Y$_{2}$ScAlO$_{6}$ in P$\bar{6}$m2, No. 187 by PBE => volume 12.9 Å³/atom
Co$_{2}$Ni$_{2}$B$_{3}$ in C2/c, No. 15 by PBE => volume 8.4 Å³/atom
LuSnPBr in R3m, No. 160 by rVV10 => volume 28.0 Å³/atom
Cu2ZnSnS4 in I-42m, +0.8% uniaxial strain along [001] by MACE-MPA-0+D3(BJ) (machine-learned potential) => volume 19.6 Å³/atom [lab value: unstrained Cu2ZnSnS4 (I-4): volume 20.02 Å³/atom (293 K, diffraction)]
Mg$_{2}$Cd$_{2}$Te$_{3}$Se in C2, No. 5, -0.5% equibiaxial strain in (001) by PBEsol => volume 31.9 Å³/atom
InGaN2 in P3m1, -0.5% uniaxial strain along [0001] by PBEsol => volume 13.3 Å³/atom
hexagonal close-packed Li by PBE => volume 20.1 Å³/atom [lab value: volume 21.34 Å³/atom (78 K, diffraction)]
TiWSn$_{4}$ in Fdd2, No. 43, +1.5% equibiaxial strain in (001) by PBE => volume 22.4 Å³/atom
Au$_{3}$TaS$_{2}$Te$_{2}$ in Cmm2, No. 35, -1.6% equibiaxial strain in (010) by SCAN => volume 26.5 Å³/atom
Fe$_{3}$Pb$_{2}$ in R$\bar{3}$m, No. 166 by PBEsol => volume 16.7 Å³/atom
TaN in P6$_{3}$/mmc, No. 194 by PET-OMAD-S (machine-learned potential) => volume 10.4 Å³/atom [lab value: volume 9.89 Å³/atom (diffraction)]
wurtzite GaN in P63mc by rSCAN => volume 11.4 Å³/atom [lab value: volume 11.52 Å³/atom (diffraction)]
SnZnO$_{2}$ in P4mm, No. 99 by PBE+D3(BJ) => volume 16.8 Å³/atom
NaLiBa$_{2}$As$_{2}$ in P$\bar{6}$2m, No. 189 by PBE => volume 29.5 Å³/atom
BaSrTi$_{2}$O$_{6}$ in Fm$\bar{3}$m, No. 225 by r²SCAN => volume 12.4 Å³/atom
In$_{3}$AlGa$_{2}$P$_{6}$ in P31m, No. 157 by r²SCAN => volume 23.0 Å³/atom